{"compound": "AlCrO3", "space_group": "R-3", "method": "r2SCAN+rVV10, averaged at 300 K", "mean hole effective mass m_h* [m0]": 17.29}
{"compound": "MoTh2C2", "space_group": "I4/mmm", "method": "DFT-PBEsol", "isochoric thermal pressure coefficient γ_V at 300 K calculated with PBEsol [MPa/K]": 1.71, "abs((∂p/∂T)_V) (PBEsol, 300 K) [MPa/K]": 1.71}
{"compound": "ScBO3", "space_group": "C2/c", "method": "r2SCAN, of the electrons alone, at long wavelengths", "optical index n": 1.956, "n_max − n_min": 0.024, "experiment": "ScBO3 (R-3c): refractive index 1.872 (at 589 nm, greatest principal value, handbook value in mineralogists' notation)"}
{"compound": "Ti7Rh9", "space_group": "Cmm2", "method": "DFT-r2SCAN", "current spin polarization P (majority minus minority) [%]": 0.0, "smallest unscreened plasma frequency for any polarisation direction [eV]": 2.77, "highest Drude plasma frequency along any direction [eV]": 3.39, "ρ × λ [10⁻¹⁶ Ω m²]": 14.6, "product of bulk resistivity and mean free path along the most favourable axis [10⁻¹⁶ Ω m²]": 11.8, "worst-axis ρλ product [10⁻¹⁶ Ω m²]": 17.9}
{"compound": "VO(OH)2", "space_group": "Amm2", "method": "r2SCAN+rVV10", "ΔE_f [eV/atom]": -1.87}
{"compound": "Nb3CaBa2O9", "space_group": "P-3m1", "method": "r2SCAN, for the best-conducting or the mean polarisation", "ħω_p of the lowest plasmon (most conductive polarisation or polarisation average) [eV]": 2.10}
{"compound": "CdBiCsCl6", "space_group": "P312", "method": "r2SCAN+rVV10", "ΔE_f [eV/atom]": -1.56}
{"compound": "GaAcBaSi3", "space_group": "P3m1", "method": "DFT-r2SCAN", "total solar absorptance of a smooth, flat surface [%]": 45, "Q_LSP (−ε′/ε″) at 555 nm": 0.14, "spectral reflectance at 555 nm [%]": 45, "luminous transmittance in daylight (10 nm film) [%]": 38, "reflectance difference between polarizations at 555 nm [points]": 15, "median-to-maximum ratio of the plasma frequencies along the three principal axes": 1}
{"compound": "Dy3Hg3Sn2", "space_group": "Cmcm", "method": "PBEsol, Reuss's bound at 300 K", "bulk modulus in the Reuss approximation at 300 K calculated with the PBEsol functional [GPa]": 71.4}
{"compound": "SrO2", "space_group": "Immm", "method": "r2SCAN+rVV10", "ΔE_f [eV/atom]": -2.14, "experiment": "SrO2 (I4/mmm): formation enthalpy -156.4 kcal/mol (single crystal, 298 K)"}
{"compound": "Y2AlGe2", "space_group": "P4/mbm", "method": "r2SCAN, for the best-conducting or the mean polarisation", "ħω_p of the lowest plasmon (most conductive polarisation or polarisation average) [eV]": 15.61}
{"compound": "Cu2BeF6", "space_group": "Pnma", "method": "r2SCAN+rVV10", "ΔE_f [eV/atom]": -2.35}